DFT results

formula	space group	experiment	method	theoretical direct gap E$_g$^dir [eV]
iron(III) vanadate-II	-	FeVO4 (P-1): optical gap 2.1 eV	r2SCAN+U	2.42
potassium indium selenide KInSe$_2$	R$\bar{3}$m	KInSe2 (C2/c): optical gap 2.71 eV (at an unstated temperature, from a Tauc plot of absorption, on a film)	r2SCAN+rVV10	1.89